DFT results

rock-salt SrO (Fm-3m), (110) surface, 9.1 Å film | r2SCAN meta-GGA | computed band-gap energy: 2.06 eV [experiment: bulk SrO (Fm-3m): band gap 5.8 eV]
β-Y2Si2O7, (110) surface, 10.7 Å thick film | DFT (PBEsol) | computed band-gap energy: 4.27 eV
ordered CdSe0.5Te0.5 (No. 160), (11-20) surface, 8.9 Å thick film | DFT (PBE) | VBM depth below vacuum: 5.45 eV
HfSnSe2Te2 (P2/m), sheet, 2 layers | rVV10 | work function Φ: 5.58 eV
TiGeSi (No. 43), (010) surface, 4.3 Å thick film | RPBE | DOS within ~0.2 eV of E_F: 0.725 states/eV per atom
ordered Hf0.5Zr0.5S2 (No. 12) | PBE+D3(BJ) | reciprocal of the direction-averaged inverse hole effective mass: 0.642 m0
AuInSeTe (No. 160) | PBEsol+D3(BJ) (remark: doubtful: it includes the strain energy of another functional's geometry) | ΔE_f: -0.06 eV per atom
Nb (Im-3m), (110) surface, 4.6 Å film | DFT (PBEsol) | work function Φ: 4.53 eV [experiment: work function 4.63 eV ((110) face)]